Simulation summary

r2SCAN+rVV10 gives cubic Cd₃BeSe₄ (cadmium beryllium selenide) in P4̄3m a DOS effective mass m_d* of the conduction band of 0.14 m_0, a conduction band effective density of states N_c at 300 K of 1.3e+18 cm^-3, an energy difference between the first and second conduction bands of 1.80 eV, a m_h of 1.1 m_0, a valence band DOS mass of 5.0 m_0 and a N_v at 300 K of 2.8e+20 cm^-3.
r2SCAN+rVV10 predicts that triclinic C₁₀H₈N₆O₇ in P1̄ has a DOS effective mass m_d* of the conduction band of 4.9 m_0, a conduction band effective density of states N_c at 300 K of 2.7e+20 cm^-3, an energy difference between the first and second conduction bands of 0.19 eV, a m_h of 2.6 m_0, a valence band DOS mass of 6.2 m_0 and a N_v at 300 K of 3.9e+20 cm^-3.
r²SCAN predicts that CuScOS in R-3m has a DOS effective mass m_d* of the conduction band of 4.2 m_0, a conduction band effective density of states N_c at 300 K of 2.2e+20 cm^-3, an energy difference between the first and second conduction bands of 0.74 eV, a m_h of 1.3 m_0, a valence band DOS mass of 2.7 m_0 and a N_v at 300 K of 1.1e+20 cm^-3.
r2SCAN+U predicts that monoclinic VF₃ (vanadium fluoride) in C2/c has a DOS effective mass m_d* of the conduction band of 11 m_0, a conduction band effective density of states N_c at 300 K of 9.5e+20 cm^-3, an energy distance to the next-lowest conduction band with the same spin orientation of 0.19 eV, an energy separation to the opposite-spin conduction band minimum of 1.21 eV, a m_h of 7.8 m_0 and a valence band DOS mass of 6.3 m_0.
r2SCAN+U predicts that triclinic V₄O₇F₅ in P1 has a DOS effective mass m_d* of the conduction band of 7.5 m_0, a conduction band effective density of states N_c at 300 K of 5.1e+20 cm^-3, an energy distance to the next-lowest conduction band with the same spin orientation of 0.03 eV, a m_h of 37 m_0, a valence band DOS mass of 20 m_0 and a N_v at 300 K of 2.2e+21 cm^-3.
r²SCAN gives triclinic Ca₃Ga₃N₅ (calcium gallium nitride) in P1̄ a DOS effective mass m_d* of the conduction band of 0.26 m_0, a conduction band effective density of states N_c at 300 K of 3.3e+18 cm^-3, an energy difference between the first and second conduction bands of 1.52 eV, a m_h of 1.3 m_0, a valence band DOS mass of 1.7 m_0 and a N_v at 300 K of 5.6e+19 cm^-3.
r2SCAN+rVV10 predicts that Ag2SnTe2S in Cmc21 has a DOS effective mass m_d* of the conduction band of 0.079 m_0, a conduction band effective density of states N_c at 300 K of 5.6e+17 cm^-3, an energy difference between the first and second conduction bands of 0.77 eV, a m_h of 1.1 m_0, a valence band DOS mass of 1.6 m_0 and a N_v at 300 K of 5.1e+19 cm^-3.
r²SCAN predicts that Y3BiS6 in P21/m has a DOS effective mass m_d* of the conduction band of 2.3 m_0, a conduction band effective density of states N_c at 300 K of 8.7e+19 cm^-3, an energy difference between the first and second conduction bands of 0.13 eV, a m_h of 1.7 m_0, a valence band DOS mass of 2.1 m_0 and a N_v at 300 K of 7.5e+19 cm^-3.
r²SCAN gives monoclinic Ca₂Te₃O₈ in C2/c a DOS effective mass m_d* of the conduction band of 2.5 m_0, a conduction band effective density of states N_c at 300 K of 1e+20 cm^-3, an energy difference between the first and second conduction bands of 0.21 eV, a m_h of 5.2 m_0, a valence band DOS mass of 6.1 m_0 and a N_v at 300 K of 3.8e+20 cm^-3.
r²SCAN predicts that trigonal KNaPtF₆ (potassium sodium platinum fluoride) in P312 has a DOS effective mass m_d* of the conduction band of 20 m_0, a conduction band effective density of states N_c at 300 K of 2.3e+21 cm^-3, an energy difference between the first and second conduction bands of 0.01 eV, a m_h of 21 m_0, a valence band DOS mass of 26 m_0 and a N_v at 300 K of 3.4e+21 cm^-3.
r2SCAN+rVV10 predicts that r-BS in R-3m has a DOS effective mass m_d* of the conduction band of 2.8 m_0, a conduction band effective density of states N_c at 300 K of 1.2e+20 cm^-3, an energy difference between the first and second conduction bands of 0.48 eV, a m_h of 0.60 m_0, a valence band DOS mass of 0.93 m_0 and a N_v at 300 K of 2.2e+19 cm^-3. In experiments on BS (R-3m), the hole mass is 0.93 m_e (in the basal plane, 295 K, micro-ARPES).
r2SCAN+rVV10 predicts that K3Bi2ScS6 in C2/m has a DOS effective mass m_d* of the conduction band of 1.2 m_0, a conduction band effective density of states N_c at 300 K of 3.4e+19 cm^-3, an energy difference between the first and second conduction bands of 0.63 eV, a m_h of 0.80 m_0, a valence band DOS mass of 5.4 m_0 and a N_v at 300 K of 3.1e+20 cm^-3.
r2SCAN+U gives monoclinic LaMn₄O(BO₃)₃ in Cm a DOS effective mass m_d* of the conduction band of 0.52 m_0, a conduction band effective density of states N_c at 300 K of 9.5e+18 cm^-3, an energy distance to the next-lowest conduction band with the same spin orientation of 0.77 eV, a m_h of 8.5 m_0, a valence band DOS mass of 13 m_0 and a N_v at 300 K of 1.2e+21 cm^-3.
r2SCAN+U+rVV10 predicts that tetragonal CsMnIn₂Br₅ (cesium manganese indium bromide) in I4/mcm has a DOS effective mass m_d* of the conduction band of 0.91 m_0, a conduction band effective density of states N_c at 300 K of 2.2e+19 cm^-3, an energy distance to the next-lowest conduction band with the same spin orientation of 0.28 eV, a m_h of 0.93 m_0, a valence band DOS mass of 2.7 m_0 and a N_v at 300 K of 1.1e+20 cm^-3.
r2SCAN+rVV10 predicts that As2Se5 in Fdd2 has a DOS effective mass m_d* of the conduction band of 2.7 m_0, a conduction band effective density of states N_c at 300 K of 1.1e+20 cm^-3, an energy difference between the first and second conduction bands of 0.00 eV, a m_h of 3.0 m_0, a valence band DOS mass of 6.4 m_0 and a N_v at 300 K of 4.1e+20 cm^-3.
r2SCAN+rVV10 predicts that CaCd2Cl6 in R3 has a DOS effective mass m_d* of the conduction band of 0.47 m_0, a conduction band effective density of states N_c at 300 K of 8e+18 cm^-3, an energy difference between the first and second conduction bands of 1.65 eV, a m_h of 6.3 m_0, a valence band DOS mass of 15 m_0 and a N_v at 300 K of 1.4e+21 cm^-3.
r²SCAN gives BaSbO3 in R-3 a DOS effective mass m_d* of the conduction band of 0.63 m_0, a conduction band effective density of states N_c at 300 K of 1.3e+19 cm^-3, an energy difference between the first and second conduction bands of 2.94 eV, a m_h of 0.66 m_0, a valence band DOS mass of 5.7 m_0 and a N_v at 300 K of 3.4e+20 cm^-3.
r2SCAN+U predicts that NaFe(AsO4)F in C2/c has a DOS effective mass m_d* of the conduction band of 15 m_0, a conduction band effective density of states N_c at 300 K of 1.5e+21 cm^-3, an energy distance to the next-lowest conduction band with the same spin orientation of 0.00 eV, a m_h of 3.0 m_0, a valence band DOS mass of 3.1 m_0 and a N_v at 300 K of 1.3e+20 cm^-3.
r2SCAN+rVV10 gives tetragonal Pb₂RuO₅ (lead ruthenium oxide) in I4mm a DOS effective mass m_d* of the conduction band of 8.4 m_0, a conduction band effective density of states N_c at 300 K of 6.1e+20 cm^-3, an energy difference between the first and second conduction bands of 0.00 eV, a m_h of 4.0 m_0, a valence band DOS mass of 3.6 m_0 and a N_v at 300 K of 1.7e+20 cm^-3.
r²SCAN gives YAlWO6 in P-31c a DOS effective mass m_d* of the conduction band of 1.3 m_0, a conduction band effective density of states N_c at 300 K of 3.9e+19 cm^-3, an energy difference between the first and second conduction bands of 0.08 eV, a m_h of 3.0 m_0, a valence band DOS mass of 8.7 m_0 and a N_v at 300 K of 6.4e+20 cm^-3.
r2SCAN+U+rVV10 predicts that triclinic TlFeCl₅ (thallium iron chloride) in P1̄ has a DOS effective mass m_d* of the conduction band of 3.0 m_0, a conduction band effective density of states N_c at 300 K of 1.3e+20 cm^-3, an energy distance to the next-lowest conduction band with the same spin orientation of 0.29 eV, a m_h of 3.7 m_0, a valence band DOS mass of 3.2 m_0 and a N_v at 300 K of 1.5e+20 cm^-3.
r²SCAN predicts that tetragonal CsNa(SH)₂ in I4/m has a DOS effective mass m_d* of the conduction band of 0.40 m_0, a conduction band effective density of states N_c at 300 K of 6.3e+18 cm^-3, an energy difference between the first and second conduction bands of 1.08 eV, a m_h of 2.8 m_0, a valence band DOS mass of 3.2 m_0 and a N_v at 300 K of 1.5e+20 cm^-3.
r2SCAN+rVV10 predicts that K4TlI5 in I4/m has a DOS effective mass m_d* of the conduction band of 4.1 m_0, a conduction band effective density of states N_c at 300 K of 2.1e+20 cm^-3, an energy difference between the first and second conduction bands of 0.40 eV, a m_h of 0.91 m_0, a valence band DOS mass of 3.6 m_0 and a N_v at 300 K of 1.7e+20 cm^-3.
r²SCAN predicts that monoclinic Sr₂YAgS₄ (strontium yttrium silver sulfide) in P2/m has a DOS effective mass m_d* of the conduction band of 0.91 m_0, a conduction band effective density of states N_c at 300 K of 2.2e+19 cm^-3, an energy difference between the first and second conduction bands of 1.44 eV, a m_h of 0.73 m_0, a valence band DOS mass of 1.1 m_0 and a N_v at 300 K of 2.8e+19 cm^-3.